Computed values

With r²SCAN, we obtain for C15 TaV2 an energy of formation of -0.12 eV per atom. With r²SCAN, we obtain for ZnAl3(010) surface (C2/m, monoclinic) (thickness t = 4.2 Å) a surface energy of 1.04 J/m². Calculations on LiBi(110) surface (P4/mmm, tetragonal) (thickness t = 16.5 Å) with GGA-PBEsol yield a mean distance to the nearest neighbour of 3.074 Å, a distance between the film's outermost nuclei of 13.89 Å and a shortest distance between two atoms of 3.013 Å. Calculations on Ti2CoNi2Si4(11-20) surface (P3m1, trigonal) (thickness t = 7.7 Å) with BEEF-vdW (remark: doubtful: it includes the strain energy of another functional's geometry) yield a surface energy of 2.02 J/m². With LDA, we obtain for the (10-10) surface of Co2AlSi2 (P-3m1) (13.5 Å film) a work function of 5.02 eV. With HSE, we obtain for Ba2ZnNAs(010) surface (P2_1/m, monoclinic) (thickness t = 8.3 Å) a surface energy of 0.72 J/m². Calculations on a (110) film of Au5CuBi4 (thickness ~12 Å, P replacing the outermost Bi atoms) with GGA-PBEsol yield a calculated band gap of 0.00 eV. With LDA, we obtain for a neutral Ag vacancy (4-fold site) in BaAg2CuF8 (I-4) (24-atom cell) a density of states within about 0.4 eV of the Fermi level of 0.442 states/eV per atom, a net spin moment of the cell of 0.010 μB and a largest spin moment on one atom of 0.001 μB. Calculations on NaReF6 (Fm-3m, cubic) with r²SCAN yield an energy of formation of -2.56 eV per atom. Calculations on LaZn2GeN (Cmcm, orthorhombic) with r²SCAN yield a density of states within about 0.4 eV of the Fermi level of 0.128 states/eV per atom. Calculations on Zr2Ta2Se7S (Pm, monoclinic) (near configuration) with LDA (remark: doubtful: it includes the strain energy of another functional's geometry) yield an interaction energy of the pair (negative for attraction) of 0.016 eV. Calculations on Pb3S2Se(010) surface (P2_1/m, monoclinic) (thickness t = 6.3 Å) with WC (remark: doubtful: it includes the strain energy of another functional's geometry) yield a surface energy of 0.55 J/m². Calculations on LaGe(100) surface (Cmcm, orthorhombic) (thickness t = 9.1 Å) with r²SCAN yield a calculated band gap of 0.00 eV. In experiments on bulk LaGe (Pnma), the band gap is 0 eV (a metal, no gap). Calculations on the point defect Cu_i^0 in Cd4Zn3S5Te2 (R3m, rhombohedral) (42-atom supercell, elemental reference states) with r2SCAN+D4 yield a defect formation energy of 1.95 eV. With HSE03, we obtain for Ti substituting for Sc in Sc4MoAl3 (I4/mmm) (5% Ti) (remark: doubtful: the average over energy may be far from the value at the Fermi level itself, and can even change the other way) a density of states within about 0.4 eV of the Fermi level of 0.395 states/eV per atom. With r²SCAN, we obtain for a neutral W vacancy (next to 1 Nb and 7 Ta) in Ta5NbW6 (Immm) (24-atom cell, from the pure elements) a defect formation energy of 3.38 eV. Calculations on WMoC (P-3m1) with r2SCAN+SOC yield a density of states within about 0.2 eV of the Fermi level of 0.464 states/eV per atom. Calculations on ScPd2Ga (P6_3/mmc, hexagonal) with optB88-vdW yield a density of states within about 0.2 eV of the Fermi level of 0.630 states/eV per atom. Calculations on Mn2FeAl (Fm-3m, cubic) with GGA-PBEsol (remark: not the ground state) yield a lattice constant a of 5.788 Å, a density of 6.603 g/cm³, a mean distance to the nearest neighbour of 2.506 Å and a mean distance from Fe to its 8 nearest neighbours of 2.506 Å. With GGA-PBEsol, we obtain for Ir2Cu3Al3 (P3m1) a density of states within about 0.2 eV of the Fermi level of 0.338 states/eV per atom, a shear modulus (Hill average) of 42.39 GPa, a Young's modulus (Hill average) of 117.1 GPa, an elastic constant C11 of 269.6 GPa, an elastic constant C12 of 140.0 GPa and an elastic constant C13 of 89.98 GPa. With HSE, we obtain for In4Ga2PAs5 (Pm, monoclinic) an energy of formation of -0.38 eV per atom. Calculations on the point defect Cr_W (next to 6 S) in WMoS2Se2 (P-6m2, hexagonal) (1 out of 6) with r2SCAN+rVV10 yield a lattice constant a of 3.229 Å, a lattice constant c of 25.47 Å, a mean distance from the doped site to its 6 nearest neighbours of 2.347 Å and a change in volume per atom of -0.827 %. With r²SCAN, we obtain for the point defect Al_Ca^0 (18-fold site) in Ca2Al3Si4 (P2_1, monoclinic) (36-atom simulation cell) a density of states within about 0.4 eV of the Fermi level of 0.324 states/eV per atom. Calculations on Hf substituting for Mo in 2H-MoSe2 (P63/mmc) (1 in 8) with rVV10 yield a calculated widest gap near the Fermi level of 0.526 eV and a calculated gap between filled and empty levels of 0.000 eV. In experiments on undoped MoSe2 (2H, P63/mmc), the band gap is 1.1 eV (indirect, bulk).